DFT results

MACE-MPA-0 (machine-learned potential) gives GeSnO₄ (C2, monoclinic) a volume of 19.9 Å³/atom. DFT (PBEsol) gives a neutral Li vacancy (site 1 of 2) in Li3PS2Se2 (C2) (32-atom cell) a net spin moment of the cell of 1 μB and a largest spin moment on one atom of 0.171 μB. DFT-LDA predicts that a (101̄0) slab of zinc monoxide (about 11 Å thick) has an ionization energy of 6.26 eV. HSE06@PBE predicts that the (100) surface of NaInSeTe (C2/m, monoclinic) (4.0 Å film) has an ionization energy of 6.27 eV. DFT (r2SCAN) gives Si substituting for Al (5-fold site) in Al2O3 (R3m) (1 in 14) a calculated widest gap near the Fermi level of 4.807 eV and a calculated gap between filled and empty levels of 0.000 eV. Experimentally, undoped Al2O3 (α, R-3c) has a band gap of 8.8 eV (300 K). DFT (PBEsol) gives a substitutional In impurity at the Zn site (site 2 of 2) in BeZn₂S₃ (P3m1, trigonal) (25% In) (remark: doubtful: the moment doesn't fit the electron count, so bands are partly filled on this k-mesh) a net spin moment of the cell of 0.625 μB and a largest spin moment on one atom of 0.095 μB. hybrid DFT (HSE06) gives a sheet of ZrSSe (P3m1) (1 layer) (remark: doubtful) an electron affinity of 4.91 eV. DFT (r2SCAN) gives the (101) surface of PdPb2 (I4/mcm) (8.9 Å film) a work function of 3.99 eV. SevenNet-0 (machine-learned potential) predicts that ScInN₂ (P4/mmm, tetragonal) has an elastic constant C44 of 91.79 GPa, a Poisson's ratio (Hill average) of 0.287, a longitudinal speed of sound in a polycrystal of 6.959 km/s, a transverse speed of sound in a polycrystal of 3.804 km/s and an elastic Debye temperature of 547.1 K. hybrid DFT (HSE06) gives Li substituting for Cd in CdHg2S3 (P3m1) (1 in 4) (remark: doubtful) a net spin moment of the cell of 0.498 μB and a largest spin moment on one atom of 0.035 μB. PBE+D3(BJ) predicts that a free-standing 2D crystal of beta-gallium monosulfide (P6₃/mmc, hexagonal) (1 layer) has a formation energy of -0.68 eV/atom. DFT (PBE) gives the (010) surface of Zr₄CN₃ (C2/m, monoclinic) (6.5 Å film) a work function of 2.71 eV. DFT (PBEsol) predicts that the (11-20) surface of In2GaAl2P5 (R3m) (8.0 Å film) has a mean distance to the nearest neighbour of 2.374 Å, a distance between the film's outermost nuclei of 6.783 Å and a shortest distance between two atoms of 2.319 Å. PBE+D3(BJ) gives the (010) surface of Hg₅SeTe₄ (Cm, monoclinic) (9.1 Å film) an electron affinity of 3.95 eV. PBE0@PBE predicts that a free-standing 2D crystal of β-indium(II) selenide (P6₃/mmc, hexagonal) (3 layers) has a calculated band gap of 1.96 eV. When bulk InSe (P63/mmc) is measured, the band gap is 1.28 eV. DFT (PBE) gives a substitutional Cu impurity at the Zn site (site 1 of 2) in MgZnO₂ (P3m1, trigonal) (1 in 8) a substitution energy of 2.51 eV. HSE06@PBE gives alpha-cristobalite GeO2 (P41212) a calculated smallest direct gap of 5.420 eV. In the lab, GeO2 (rutile, P42/mnm) shows a band gap of 4.68 eV (10 K, optical absorption). DFT (r2SCAN) gives substitutional Cs in actinium (Fm3̄m, cubic) (3.7% Cs) (remark: doubtful) a density of states within about 0.4 eV of the Fermi level of 1.573 states/eV per atom. WC gives Ti₅Ni₂PdSi₈ (Pm, monoclinic) a calculated band gap of 0.00 eV. hybrid DFT (HSE06) predicts that a neutral In-on-Ga antisite (next to 1 Ga and 3 Te) in InGa3Te2Se2 (P3m1) (32-atom cell) (remark: doubtful: the step to a band edge, which was taken from another method's bands, may not hold here) has a calculated widest gap near the Fermi level of 0.454 eV and a calculated gap between filled and empty levels of 0.454 eV. DFT-LDA predicts that Na₅LiCl₄Br₂ (C2, monoclinic) has a volume of 21.1 Å³/atom. DFT (PBEsol) predicts that Co3PdSi4 (R3) has a lattice constant a of 6.323 Å and a lattice constant c of 7.872 Å. DFT (PBEsol) gives the (112̄0) surface of CdInAlO₄ (R3m, rhombohedral) (6.6 Å film) a mean distance to the nearest neighbour of 1.960 Å, a distance between the film's outermost nuclei of 5.681 Å and a shortest distance between two atoms of 1.781 Å. DFT (r2SCAN) predicts that the (111) surface of yttrium hexaboride (Pm3̄m, cubic) (7.0 Å film) has a work function of 4.69 eV. In the lab, YB6 (Pm-3m) shows a work function of 2.22 eV (extrapolated to 0 K; increases linearly with temperature, thermionic emission).